Computed values

[HSE06+D3(BJ)] H2ScBr5 [#1]: computed min. direct gap = 4.245 eV, G_VRH = 10.87 GPa, VRH Young's modulus = 25.74 GPa, ν (Hill average) = 0.184
[LDA] LaAuSe2 [#12]: computed min. direct gap = 1.107 eV
[rVV10] Sr2TeI2 [#164], -1% biaxial strain parallel to (0001): computed min. direct gap = 3.034 eV
[M06-2X] wurtzite InSb [#186], shear strain of +3.6% between the [1-100] and [0001] directions: computed min. direct gap = 2.736 eV; vs expt.: unstrained InSb (F-43m): band gap = 0.16 eV
[LDA] SrCu2O2 [I41/amd], -1.6% uniaxial strain along [110]: computed min. direct gap = 1.575 eV; vs expt.: unstrained SrCu2O2 (I41/amd): band gap = 3.3 eV
[HSE06] CsK2InCl6 [#146], +1% biaxial strain parallel to (0001): computed min. direct gap = 5.365 eV
[HSE06] TaMnIrAl [#216], +1.5% uniaxial strain parallel to [111]: computed min. direct gap = 1.418 eV, strain energy E_s = 3.954 meV/atom, tension-positive uniaxial stress = 5.949 GPa
[HSE06] MgHfN2 [#166], -0.5% uniaxial strain parallel to [0001]: computed min. direct gap = 3.175 eV
[r2SCAN] K4H3F [#139], under an applied pressure of 3 GPa: computed min. direct gap = 4.133 eV
[HSE06] Ga6P2As3Sb [#115], +2% biaxial strain parallel to (001): computed min. direct gap = 1.154 eV, strain energy E_s = 6.874 meV/atom, average of the two in-plane principal stresses (tension taken as positive) = 2.341 GPa
[HSE06] Mg2ZnN2 [#139]: computed min. direct gap = 1.404 eV
[HSE06] CaMg5P4 [#164]: computed min. direct gap = 2.789 eV